{"formula": "cubic Ag5La", "sg": "F-43m", "xc": "HSE06 hybrid DFT", "bulk modulus K [GPa]": 75}
{"formula": "monoclinic Mn2Pb2STe3", "sg": "C2/m", "xc": "MACE-MPA-0 (machine-learned potential)", "remark": "not the ground state", "cell volume per atom [A^3/atom]": 28}
{"formula": "hexagonal Al2CGa", "sg": "P6_3/mmc", "xc": "MACE-MPA-0 (machine-learned potential)", "bulk modulus K [GPa]": 85}
{"formula": "monoclinic Co4Ni3Ru", "sg": "P2/m", "xc": "DFT (PBEsol)", "average distance from the Ru site to its 12 nearest neighbors [Å]": 2.506}
{"formula": "X2-O5SiY2", "sg": "C2/c", "xc": "DFT (PBEsol)", "calculated lowest direct band-gap energy E_dir [eV]": 4.829, "lab value": "optical gap 6.69 eV (8 K)"}
{"formula": "triclinic C2H7N3O2", "sg": "P-1", "case": "at 4 gigapascals", "xc": "HSE06+D3(BJ)", "electron effective mass [mₑ]": 2.68}
{"formula": "orthorhombic tridymite (O2Si)", "sg": "C222_1", "xc": "HSE06 hybrid DFT", "cell volume per atom [A^3/atom]": 15, "lab value": "volume 15.08 Å³/atom (diffraction)"}
{"formula": "RaPtCl6", "sg": "R-3m", "case": "-0.75% biaxial strain in the (0001) plane", "xc": "r2SCAN meta-GGA", "E_onset (α = 10 μm⁻¹) [eV]": 2.625, "reflectivity R(λ = 589 nm) [%]": 18.47, "n(589 nm)": 2.506, "absorption index k at 589 nm": 0.058, "n(193 nm)": 1.350, "absorption index k at 193 nm": 0.208}
{"formula": "chalcopyrite P2SiZn", "case": "biaxially strained by -2.4% in the (110) plane", "xc": "HSE06 hybrid DFT", "out-of-plane strain normal to (110) [%]": 1.510}
{"formula": "orthorhombic Mg2Pb3S3Se2", "sg": "Imm2", "case": "biaxially strained by +2% in the (001) plane", "xc": "HSE06 hybrid DFT", "cell volume per atom [A^3/atom]": 25}
{"formula": "monoclinic SeTeZn2", "sg": "Cm", "xc": "PET-OMat-S (machine-learned potential)", "G_Hill [GPa]": 22.53, "VRH Young's modulus [GPa]": 58.24, "highest Γ-point phonon frequency of the simulation cell [cm^-1]": 199.8, "polycrystalline Poisson's ratio ν (Hill average)": 0.293, "polycrystalline longitudinal elastic wave velocity vl [km s⁻¹]": 3.820, "polycrystalline shear wave velocity [km s⁻¹]": 2.068}
{"formula": "monoclinic O7Y2Zr2", "sg": "C2/m", "xc": "optB88-vdW", "electron effective mass [mₑ]": 0.52}